Computed values

With DFT-PBEsol, we obtain for orthorhombic NiGe [Pnma, no. 62] a unit-cell edge length a of 5.320 Å, a cell length b of 3.442 Å, a c-axis lattice parameter of 5.734 Å, a mass per unit volume of 8.308 g/cm^3, a mean nearest-neighbour (NN) spacing of 2.324 Å and a smallest interatomic separation of 2.324 Å. When NiGe (Pnma) is measured, a = 5.4, b = 3.45, c = 5.85 Å (powder, X-ray diffraction, on the paper's own axes).

With DFT-PBE, we obtain for a substitutional lead impurity at the silver site (PbAg) (next to 6 Ag and 6 Al) in Ag5Cu2Al5 [P3m1, no. 156] (20% Pb) a unit-cell edge length a of 2.983 Å, a c-axis lattice parameter of 27.70 Å, an avg. dopant–NN distance (12 neighbors) of 3.396 Å and a volumetric strain based on volume per atom of 9.696 %.

With DFT-PBEsol, we obtain for an ultrathin sheet of InS a unit-cell edge length a of 3.833 Å, a mean nearest-neighbour (NN) spacing of 2.514 Å, a vertical height h between the lowest and highest atoms of 5.156 Å and an average distance between S and its 3 nearest neighbours of 2.514 Å.

With DFT-PBE, we obtain for a substitutional tantalum impurity at the hafnium site (TaHf) in Hf2S [P63/mmc, no. 194] (1 in 16) a unit-cell edge length a of 3.366 Å, a c-axis lattice parameter of 11.78 Å, an avg. dopant–NN distance (3 neighbors) of 2.569 Å and a volumetric strain based on volume per atom of -1.061 %.

Calculations on MgZn2O3 [P21] with DFT-PBE yield a unit-cell edge length a of 3.300 Å, a cell length b of 5.258 Å and a c-axis lattice parameter of 8.681 Å.

Calculations on Sc2O2S [P63/mmc, no. 194] with DFT-r2SCAN yield a unit-cell edge length a of 3.537 Å and a c-axis lattice parameter of 12.57 Å. Experimentally, it has a = 3.52, c = 12.519 Å (diffraction).

Calculations on ZnSe with DFT (LDA) yield a unit-cell edge length a of 5.556 Å, a mass per unit volume of 5.590 g/cm^3, a mean nearest-neighbour (NN) spacing of 2.406 Å and a smallest interatomic separation of 2.406 Å. Experimentally, ZnSe (F-43m) has a = 5.67 Å (zincblende, 300 K) and a density of 5.266 g/cm³ (cubic, 300 K).

Calculations on HfN [P63/mmc, no. 194] with DFT-r2SCAN yield a unit-cell edge length a of 3.134 Å and a c-axis lattice parameter of 5.410 Å.

Calculations on lithium on a lattice site (LiC) in cubic diamond (C) (1 in 54) with DFT-PBEsol yield a unit-cell edge length a of 3.573 Å, an avg. dopant–NN distance (4 neighbors) of 1.792 Å and a volumetric strain based on volume per atom of 1.647 %.

With DFT (LDA), we obtain for a substitutional nitrogen impurity at the oxygen site (NO) (site 2 of 4) in Mg7ZnO8 [Cmmm, no. 65] (1 in 16) a unit-cell edge length a of 5.924 Å, a cell length b of 11.84 Å, a c-axis lattice parameter of 4.151 Å, an avg. dopant–NN distance (6 neighbors) of 2.075 Å and a volumetric strain based on volume per atom of 0.367 %.

Calculations on a substitutional cadmium impurity at the gallium site (CdGa) in In2GaSb3 [Cm, no. 8] (1 in 5) with DFT-r2SCAN yield a unit-cell edge length a of 7.853 Å, a cell length b of 13.67 Å, a c-axis lattice parameter of 4.547 Å, an avg. dopant–NN distance (4 neighbors) of 2.795 Å and a volumetric strain based on volume per atom of 0.787 %.

With DFT-PBE, we obtain for Mn substituting for Cr in LaCrGe3 [P63/mmc] (16.7% Mn) a unit-cell edge length a of 6.214 Å, a c-axis lattice parameter of 5.724 Å, an avg. dopant–NN distance (6 neighbors) of 2.495 Å and a volumetric strain based on volume per atom of -0.481 %.

With DFT-PBEsol, we obtain for Mg2Zn3O5 [Imm2, no. 44] a unit-cell edge length a of 3.233 Å, a cell length b of 16.09 Å, a c-axis lattice parameter of 4.560 Å, a mass per unit volume of 4.548 g/cm^3, a mean nearest-neighbour (NN) spacing of 1.970 Å and an average distance between Mg and its 4 nearest neighbours of 1.969 Å.

With DFT-PBEsol, we obtain for a (001) film of AuSn4 (about 10 Å thick) a unit-cell edge length a of 6.487 Å, a cell length b of 11.77 Å, a mean nearest-neighbour (NN) spacing of 2.775 Å and a vertical height h between the lowest and highest atoms of 8.722 Å.

With PBE+D3(BJ), we obtain for a substitutional phosphorus impurity at the tellurium site (PTe) in WHfS2Te2 [P-6m2, no. 187] (1 in 8) a unit-cell edge length a of 3.247 Å, a c-axis lattice parameter of 13.81 Å, an avg. dopant–NN distance (12 neighbors) of 3.276 Å and a volumetric strain based on volume per atom of -1.288 %.

With DFT-PBE, we obtain for a substitutional sodium impurity at the potassium site (NaK) in KCaCO3F [P-6m2, no. 187] (1 in 4) a unit-cell edge length a of 5.141 Å, a c-axis lattice parameter of 4.434 Å, an avg. dopant–NN distance (9 neighbors) of 2.804 Å and a volumetric strain based on volume per atom of -2.359 %.

With DFT-r2SCAN, we obtain for SrSnP [P4/nmm, no. 129] a unit-cell edge length a of 4.380 Å, a c-axis lattice parameter of 8.983 Å, a mass per unit volume of 4.572 g/cm^3, a mean nearest-neighbour (NN) spacing of 2.660 Å and a smallest interatomic separation of 2.457 Å. In experiments on SrSnP (P4/nmm), a = 4.345, c = 8.942 Å (NbCrN type).

Calculations on SnGeS2Se2 [C2, no. 5] with DFT-PBEsol yield a unit-cell edge length a of 8.155 Å, a cell length b of 9.727 Å, a c-axis lattice parameter of 5.685 Å, a mass per unit volume of 4.219 g/cm^3, a mean nearest-neighbour (NN) spacing of 2.308 Å and an average distance between Ge and its 4 nearest neighbours of 2.297 Å.

Calculations on Ga substituting for Si in NbSiC2 [P63mc] (12.5% Ga) with DFT-PBE yield a unit-cell edge length a of 3.252 Å, a c-axis lattice parameter of 10.99 Å, an avg. dopant–NN distance (4 neighbors) of 2.070 Å and a volumetric strain based on volume per atom of 1.161 %.

With DFT-r2SCAN, we obtain for TiNbGe4 [F222, no. 22] a unit-cell edge length a of 5.019 Å, a cell length b of 8.682 Å, a c-axis lattice parameter of 8.821 Å, a mass per unit volume of 7.452 g/cm^3, a mean nearest-neighbour (NN) spacing of 2.628 Å and an average distance between Nb and its 10 nearest neighbours of 2.800 Å.

Calculations on CuZnSn [Fmmm] with DFT-PBE yield a unit-cell edge length a of 5.254 Å, a cell length b of 8.982 Å, a c-axis lattice parameter of 9.646 Å, a mass per unit volume of 7.227 g/cm^3, a mean nearest-neighbour (NN) spacing of 2.689 Å and a smallest interatomic separation of 2.610 Å.

Calculations on TaMo [Cmmm, no. 65] with DFT-PBEsol yield a unit-cell edge length a of 3.198 Å, a cell length b of 4.606 Å, a c-axis lattice parameter of 4.442 Å, a mass per unit volume of 14.05 g/cm^3, a mean nearest-neighbour (NN) spacing of 2.737 Å and a smallest interatomic separation of 2.737 Å.

With DFT-PBEsol, we obtain for AuLiGa [F-43m, no. 216] a unit-cell edge length a of 6.009 Å, a mass per unit volume of 8.375 g/cm^3, a mean nearest-neighbour (NN) spacing of 2.602 Å and a smallest interatomic separation of 2.602 Å.

Calculations on a substitutional tin impurity at the germanium site (SnGe) (4-fold site) in BaHfGe2Cl [Cc, no. 9] (25% Sn) with DFT-PBEsol (remark: doubtful) yield a unit-cell edge length a of 16.29 Å.

With DFT-PBEsol, we obtain for Ga substituting for Si (site 2 of 2) in Si4Ge3C [R3m] (under +3% of biaxial strain in the (111) plane, 1 in 16) a unit-cell edge length a of 7.624 Å, a c-axis lattice parameter of 9.028 Å, an average distance from the dopant atom to the nearest neighboring atom of 2.148 Å and a volumetric strain based on volume per atom of 0.506 %.

Calculations on ZnSiN2 [P3m1, no. 156] with DFT (LDA) yield a unit-cell edge length a of 3.018 Å and a c-axis lattice parameter of 5.138 Å.

Calculations on α-AlF3 [R-3c] with DFT-r2SCAN yield a unit-cell edge length a of 4.872 Å and a c-axis lattice parameter of 12.48 Å. In the lab, it shows a = 4.93 Å.

Calculations on Co2Ni3Si10 [C2/m] with DFT-PBE yield a unit-cell edge length a of 6.594 Å, a cell length b of 19.10 Å and a c-axis lattice parameter of 3.811 Å.

With DFT-PBE, we obtain for NbMo [Cmmm, no. 65] a unit-cell edge length a of 3.227 Å, a cell length b of 4.595 Å, a c-axis lattice parameter of 4.524 Å, a mass per unit volume of 9.350 g/cm^3, a mean nearest-neighbour (NN) spacing of 2.779 Å and a smallest interatomic separation of 2.779 Å.

Calculations on a substitutional chlorine impurity at the tellurium site (ClTe) in rocksalt LaTe (1 in 16) with DFT-r2SCAN yield a unit-cell edge length a of 6.461 Å, an avg. dopant–NN distance (6 neighbors) of 3.167 Å and a volumetric strain based on volume per atom of -1.372 %.

With DFT-PBE, we obtain for a substitutional cadmium impurity at the gallium site (CdGa) (next to 1 As and 3 Sb) in Ga3AsSb2 [P3m1, no. 156] (1 in 12) a unit-cell edge length a of 4.287 Å, a c-axis lattice parameter of 10.65 Å, an avg. dopant–NN distance (4 neighbors) of 2.730 Å and a volumetric strain based on volume per atom of 1.147 %.

Calculations on xenotime-type LuAsO4 with DFT-PBEsol yield a unit-cell edge length a of 6.956 Å, a c-axis lattice parameter of 6.222 Å, a mass per unit volume of 6.925 g/cm^3, a mean nearest-neighbour (NN) spacing of 1.788 Å and an average distance between As and its 4 nearest neighbours of 1.697 Å. In experiments on it, a = 6.952, c = 6.23 Å (zircon).